First-principles data

[BLYP] double perovskite Sr2InNbO6 (P2_1/c, No. 14): lattice constant a = 5.825 Å, lattice constant b = 5.895 Å, lattice constant c = 10.116 Å, cell angle β = 125.23 degrees; vs observed: a = 5.733, b = 5.748 Å (X-ray powder diffraction, on the paper's own axes)
[PBE+U] FeSb2O4 (P42/mbc): lattice constant a = 8.816 Å, lattice constant c = 6.042 Å; vs observed: a = 8.618, c = 5.923 Å (schafarzikite, synthetic)
[revTPSS] Rb (Im-3m): volume = 93 Å³ per atom; vs observed: volume 88.37 Å³/atom (77 K, diffraction)
[HISS] In6S7 (P2_1/m, No. 11), on the r2SCAN structure: theoretical least direct gap = 0.99 eV; vs observed: band gap 0.64 eV (single crystal, electrical conductivity and Hall coefficient against temperature)